Simulation summary

## AlGa2O6Pd3 [C2/m, #12]
vdW-DF-cx results
remark: doubtful: it includes the strain energy of another functional's geometry
energy relative to the composition-weighted average of PdGaO2 and PdAlO2 in their R-3m forms: 4.055 meV atom⁻¹

## C2CsCu [P4/mmm, #123]
SG4 results
remark: without LO-TO splitting
highest-frequency Γ mode without LO–TO splitting: 1959 cm^-1
experiment: C2CsCu (P42/mmc): highest zone-centre phonon 1945 cm⁻¹ (powder, Raman)